SrSnN2O8 [C2/m, no. 12] was studied in r²SCAN+D3(BJ)-ATM, where its lowest optical phonon at the zone centre (negative if imaginary) equals -114.7 cm⁻¹, its mean electronic relative permittivity equals 3.210 and its long-wavelength refractive index (mean over directions) equals 1.792. Within DFT-PBEsol, theta-Al2O3 [C2/m] (-2% biaxial strain in the (001) plane) is found to have a calculated band gap of 4.74 eV. Experimentally, unstrained Al2O3 (θ, C2/m) has a band gap of 7.4 eV. Ni4SiAs3 [P-6m2, no. 187] was studied in PET-OMat-S (machine-learned potential), where its formation energy equals -0.30 eV per atom. Within DFT-HSE06, PtIn2 [Fm-3m] (-2.4% biaxial strain in the (111) plane) is found to have a volume of 21.4 Å³ per atom. Experiment gives unstrained PtIn2 (Fm-3m) a volume of 21.48 Å³/atom (diffraction). Within BEEF-vdW, In2Te5(I) [Cc, no. 9] is found to have a volume of 39.0 Å³ per atom. Measurements on In2Te5 (C2/c) find a volume of 35.19 Å³/atom (diffraction). Within TPSS, YAl2 [P6/mmm] is found to have a volume of 20.7 Å³ per atom. Na3InP2 [Ibam, no. 72] (-2% biaxial strain in the (001) plane) was studied in DFT-r2SCAN, where its mean electronic relative permittivity equals 6.653 and its long-wavelength refractive index (mean over directions) equals 2.579. SiSSe [C2/m, no. 12] (at 4 GPa) was studied in DFT (LDA) (remark: doubtful: it relaxed to a cell whose proportions differ from the given one's by over 8%), where its lowest optical phonon at the zone centre (negative if imaginary) equals 92.16 cm⁻¹. zinc-blende HgSe [F-43m, no. 216] was studied in DFT-PBEsol, where its highest zone-centre vibration of the computed cell equals 165.8 cm⁻¹. Within DFT-HSE06, BaCaAg2Te2F2 [P4mm] is found to have a calculated band gap of 2.20 eV. ZrHf2SSe5 [P3m1, no. 156] (-1.5% uniaxial strain along [11-20]) was studied in DFT (LDA) (remark: doubtful: the gap is so narrow that the bands may be crossed or inverted), where its calculated band gap equals 0.14 eV. Within optPBE-vdW, ordered MgAl1.5In0.5O4 [Cm, no. 8] is found to have a mean electron effective mass of 0.41 electron masses. Within DFT-PBEsol, InAl3N4 [Pm] is found to have a volume of 11.6 Å³ per atom. BeZn3S3Te [P3m1, no. 156] was studied in DFT-HSE06, where its mean electron effective mass equals 0.22 electron masses. AlB2-type ZrB2 [P6/mmm, no. 191] (+2.25% shear strain between [11-20] and [1-100]) was studied in DFT-HSE06 (remark: without LO-TO splitting), where its highest zone-center phonon frequency equals 832 cm⁻¹. CaPt3Ga4 [P4/mmm, no. 123] (on the lattice of SrPt3Ga4) was studied in DFT-HSE06, where its density of states within about 0.2 eV of the Fermi level equals 0.366 states/eV per atom.